Formula, Symmetry, Theory, V/N [Å³/atom], experiment
Ba2ZnF6, Cmce, DFT (r2SCAN), 15.1, -
Mg(CN)2, P-43m, DFT (r2SCAN), 23.8, -
Re4Ga3Si5, P4mm, DFT (r2SCAN), 13.4, -
NaRuAs, P4/nmm, r2SCAN+rVV10, 18.8, -
Ni6Ge2Si, P-62m, DFT (r2SCAN), 11.5, -
RuB, P63/mmc, DFT (PBE), 10.2, -
CaPdH, Cmcm, DFT (r2SCAN), 15.9, -
LiIr3, Imm2, DFT (PBE), 13.9, volume = 13.57 Å³/atom (diffraction)